Within HISS+SOC, Ge<sub>3</sub>Pb<sub>5</sub> (#160) is found to have a calculated band gap of 0.00 eV.
Within EAM (force field), TaPt (#129) ((100) in-plane biaxial strain of -3%) (remark: without LO-TO splitting) is found to have a highest zone-center phonon frequency of 146 cm⁻¹.
YZrZn<sub>4</sub> (#216) (constrained to the YZrAl<sub>4</sub> lattice) was studied in r2SCAN, where its lowest optical phonon at the zone centre (negative if imaginary) equals 95.71 cm⁻¹.
In3AlP3Sb (Pmm2) (+1% biaxial strain in the (100) plane) was studied in r²SCAN50, where its calculated band gap equals 3.31 eV.
Sn<sub>2</sub>Pb<sub>3</sub>Si<sub>3</sub> (#160) was studied in r2SCAN (remark: without LO-TO splitting), where its highest zone-center phonon frequency equals 524 cm⁻¹.
CoCu8 (I4/mmm) (on the lattice of CoNi8) was studied in PBEsol+DMFT, where its largest lasting moment of a d shell in the paramagnet equals 0.912 μB, its largest instantaneous moment of a d shell equals 1.540 μB and its mass enhancement of the quasiparticles equals 2.026.
Within EAM (force field), PtAl<sub>7</sub> (#12) is found to have a lowest optical phonon at the zone centre (negative if imaginary) of 96.84 cm⁻¹.
Nb<sub>4</sub>Rh (#166) was studied in MACE-MPA-0 (machine-learned potential), where its bulk modulus equals 232 GPa.
Within optPBE-vdW, zincblende AlP ((111) in-plane biaxial strain of -1.5%) is found to have a volume of 20.5 Å³ per atom.
Mg<sub>2</sub>Cd<sub>3</sub>S<sub>3</sub>Te<sub>2</sub> (#160) (+0.8% uniaxial strain parallel to [11-20]) was studied in HSE06, where its lowest optical phonon at the zone centre (negative if imaginary) equals 26.48 cm⁻¹.
MgHgGe<sub>2</sub>As<sub>4</sub> (#82) was studied in optPBE-vdW, where its calculated band gap equals 0.00 eV.
Within PBEsol, In<sub>2</sub>Ga<sub>3</sub>N<sub>3</sub>Bi<sub>2</sub> (#160) is found to have a calculated band gap of 0.00 eV.
When unstrained CuCNS (P63mc) is measured, the band gap is 3.6 eV. CuCNS (P63mc) (-1% biaxial strain in the (10-10) plane) was studied in HSE06, where its calculated band gap equals 3.23 eV.
Co<sub>2</sub>AlGe<sub>2</sub> (#164) ((0001) in-plane biaxial strain of -1%) was studied in r2SCAN, where its lattice constant a equals 3.982 Å, its lattice constant c equals 4.749 Å, its density equals 7.386 g/cm³, its mean distance to the nearest neighbour equals 2.378 Å, its shortest distance from Ge to its first shell of neighbours equals 2.367 Å and its longest distance from Ge to its first shell of neighbours equals 2.818 Å.
TeSeO<sub>6</sub> (#34) was studied in TPSSh, where its calculated band gap equals 2.42 eV.
defect stannite ZnGa<sub>2</sub>Se<sub>4</sub> was studied in r²SCAN+D4, where its volume equals 23.6 Å³ per atom.